First-principles data

## PbSSeSn (space group R3m, #160), (11-20)-oriented surface, 4.2 Å thick film
DFT (PBEsol) results
EA: 3.41 eV

## Al4As3Sb (space group Cm), (010) surface, 6.2 Å film
DFT (PBEsol) results
EA: 5.13 eV

## BGaN2 (space group R3m, #160), (11-20)-oriented surface, 4.3 Å thick film
HSE06@PBE results
EA: 3.85 eV

## MoS4W (space group Pmma, #51), 2D form, 2 ML
DFT (LDA) results
EA: 4.45 eV

## As2PSi3, 2D form
DFT (PBEsol) results
EA: 4.00 eV

## BrFNa2 (space group P4/mmm, #123), (110)-oriented surface, 11.2 Å thick film
rSCAN results
EA: 1.76 eV

## O4SiZr, (001)-oriented slab, t ≈ 8 Å, outermost O atoms replaced with Se
DFT (PBEsol) results
EA: 4.50 eV

## CSi (space group P-6m2, #187), (11-20)-oriented surface, 10.8 Å thick film
HSE03 results
EA: 4.29 eV
measured: CSi (4H, P63mc): electron affinity 3.1 eV

## GaInO4Zn (space group R3m, #160), (11-20)-oriented surface, 6.6 Å thick film
DFT (PBE) results
EA: 4.74 eV

## GaInSe2, 2D form
HSE06@PBE results
remark: doubtful
EA: 3.82 eV

## HfO4Zr (space group I41/a, #88), (110)-oriented surface, 7.1 Å thick film
DFT (PBEsol) results
EA: 2.33 eV

## GaInS2 (space group P-3m1, #164), 2D form, 1-layer
PBE+D3(BJ) results
remark: doubtful
EA: 4.24 eV

## alpha-cristobalite O2Si (space group P43212, #96), (100)-oriented surface, 12.6 Å thick film
HSE06@PBE results
EA: 3.79 eV
measured: O2Si (amorphous): electron affinity 0.9 eV (300 K, approximate)

## 2H-WSSe (space group P63mc), sheet, 2 layers
PBE+D3(BJ) results
remark: doubtful
EA: 3.29 eV

## rock-salt BrNa, (001)-oriented surface, 8.9 Å thick film
PBE+D3 results
EA: 2.05 eV
measured: BrNa (Fm-3m): electron affinity 0.4 eV (experimental parameter quoted from the review by Poole et al.)

## orthorhombic GeS (space group Pnma, #62), 2D form, 2 ML
HSE06@PBE results
EA: 3.18 eV
measured: GeS (Pnma): electron affinity 4.11 eV (photoemission ionisation energy minus band gap)